DFT results

compound	space group	case	method	result	measured
MnPd2O6	P-31m	-	r2SCAN+rVV10	isochoric specific heat at 298 K 0.430 J/(g K)	-
Bi2Li8O10Pd	#12	-	DFT (r2SCAN)	volume 10.3 Å³ per atom	volume = 10.37 Å³/atom (diffraction)
gittinsite (CaO7Si2Zr)	-	-	DFT (r2SCAN)	electronic permittivity 3.17; ionic permittivity 7.94; refractive index 1.78; birefringence 0.046; reflectance below the gap 0.079; electronic polarisability 13.7 Å³ per formula unit	refractive index = 1.736 (gittinsite, at 589 nm)
MgTe	F-43m	-	r2SCAN+rVV10 and r2SCAN	hole Frohlich coupling 1.26; hole polaron binding 46 meV; hole polaron mass 1.3 m_e; mean longitudinal polar phonon 36 meV	-
copper diphosphide (CuP2)	#14	at 600 K	DFT (r2SCAN)	frequency below which heat is carried in 100 nm grains (50%) 53 cm-1; frequency below which heat is carried in 100 nm grains (90%) 175 cm-1	-
HfO8Si2Zr	#119	-	DFT (r2SCAN)	rms displacement at 298 K (Hf, c) 0.049 Å; rms displacement at 298 K (Hf, perpendicular to c) 0.051 Å; rms displacement at 298 K (Zr, c) 0.049 Å; rms displacement at 298 K (Zr, perpendicular to c) 0.052 Å; rms displacement at 298 K (Si, c) 0.046 Å; rms displacement at 298 K (Si, perpendicular to c) 0.056 Å	-
LiAlMo2O8	P-1	-	DFT (r2SCAN)	band edge's slope at 300 K (conduction edge at a fixed lattice) -0.63 meV/K; band edge's zero point shift (conduction edge at a fixed lattice) -462 meV; band edge's shift at 300 K (conduction edge at a fixed lattice) -584 meV	-
AlGaP2	#160	-	hybrid DFT (HSE06)	electronic permittivity 8.05; refractive index 2.84; birefringence 0.005; reflectance below the gap 0.229; electronic polarisability 13.7 Å³ per formula unit	-
KTe2Y	#166	-	r2SCAN+rVV10	isochoric specific heat at 298 K 0.254 J/(g K)	-
Y3O4Br	Cmcm	-	DFT (r2SCAN)	isochoric specific heat at 298 K 0.401 J/(g K)	-
BaNbO6Sb	#163	at 600 K	DFT (r2SCAN)	cubic forces at classical thermal displacements percent of harmonic 20; four phonon percent of heat carrying phonons scattering 13; tunnelling percent of conductivity 21	-
manganese silicon nitride (MnSiN2)	#33	-	r2SCAN and HSE06	static dielectric constant 9.8	-